{"formula": "Al2O3", "sg": "R-3", "case": "-4.5% biaxial strain in the (0001) plane", "xc": "DFT (PBE)", "length of lattice vector a [angstrom]": 4.631, "c lattice constant [angstrom]": 13.83, "calculated density [g/cm^3]": 3.954, "mean NN distance [angstrom]": 1.816, "shortest bond length from O to its first coordination sphere [angstrom]": 1.797, "maximum first-shell O–neighbour separation r_max [angstrom]": 1.980, "experiment": "unstrained Al2O3 (sapphire, R-3c): density 3.98 g/cm³ (293 K)"}
{"formula": "W4NbC5", "sg": "I4/mmm", "xc": "DFT (PBE)", "atomic volume [A^3/atom]": 10.7}
{"formula": "orthorhombic RuCo3Si8", "sg": "Cmmm", "case": "at a pressure of 10 GPa", "xc": "DFT (PBE)", "length of lattice vector a [angstrom]": 7.495, "unit-cell parameter b [angstrom]": 10.93, "c lattice constant [angstrom]": 3.731, "calculated density [g/cm^3]": 5.459, "mean NN distance [angstrom]": 2.285, "shortest bond length from Co to its first coordination sphere [angstrom]": 2.246}
{"formula": "rocksalt rubidium iodide", "xc": "DFT (PBEsol)", "electron effective mass m* [m_0]": 0.31, "experiment": "electron mass 0.72 m_e (polaron mass, low temperature, cyclotron resonance)"}
{"formula": "rhombohedral GaBP2", "sg": "R3m", "xc": "SCAN", "electron effective mass m* [m_0]": 0.32}
{"formula": "monoclinic NaMgMnF6", "sg": "C2/c", "xc": "PBE+U", "length of lattice vector a [angstrom]": 5.395, "unit-cell parameter b [angstrom]": 9.084, "c lattice constant [angstrom]": 8.970, "angle β between the conventional lattice vectors a and c [degrees]": 91.60}
{"formula": "orthorhombic LaTiNO2", "sg": "I212121", "xc": "r2SCAN meta-GGA", "remark": "doubtful: it includes the strain energy of another functional's geometry", "formation energy per atom [eV/atom]": -3.04}
{"formula": "cubic elemental lithium", "sg": "Im-3m", "xc": "MS2", "DOS within ~0.2 eV of E_F [states/eV per atom]": 0.459, "avg. Fermi velocity v_F [10⁵ m/s]": 8.757, "polarization-averaged intraband plasma energy [eV]": 6.870, "directionally averaged resistivity–mean free path product [10⁻¹⁶ Ω m²]": 9.414, "experiment": "plasma energy 6.4 eV (by fitting optical data)"}
{"formula": "monoclinic ordered Hf0.5Zr0.5O2", "sg": "Pc", "case": "uniaxially strained by -1% along [010]", "xc": "DFT-LDA", "atomic volume [A^3/atom]": 10.8}
{"formula": "TiAl", "sg": "R-3m", "xc": "PET-MAD-S 1.6 (machine-learned potential)", "atomic volume [A^3/atom]": 16.4}
{"formula": "HfSi6C7", "sg": "R3m", "xc": "HSE06 hybrid DFT", "computed band gap E_g [eV]": 1.67}
{"formula": "trigonal Zn4SSeTe2", "sg": "P3m1", "xc": "DFT (PBE)", "remark": "without LO-TO splitting", "highest optical phonon frequency at Γ [cm⁻¹]": 291}
{"formula": "CoPt4Pd3Si8", "sg": "Pm", "case": "+1.2% uniaxial strain along [100]", "xc": "DFT (PBEsol)", "DOS within ~0.4 eV of E_F [states/eV per atom]": 0.252, "strain energy [meV atom⁻¹]": 1.221, "uniaxial normal stress (compression negative) [GPa]": 2.255}
{"formula": "Ta3Nb5N8", "sg": "P3m1", "case": "+3% biaxial strain in the (0001) plane", "xc": "PET-OMat-S (machine-learned potential)", "strain energy [meV atom⁻¹]": 41.51, "avg. in-plane stress (+ = tension) [GPa]": 18.79}
{"formula": "cubic CoCu", "sg": "Pm-3m", "xc": "SevenNet-0 (machine-learned potential)", "K_0 [GPa]": 186}
{"formula": "PtZrSSe3", "case": "nanosheet, under an in-plane biaxial strain of -1.5%", "xc": "HSE06@PBE", "remark": "doubtful", "electron affinity [eV]": 4.56}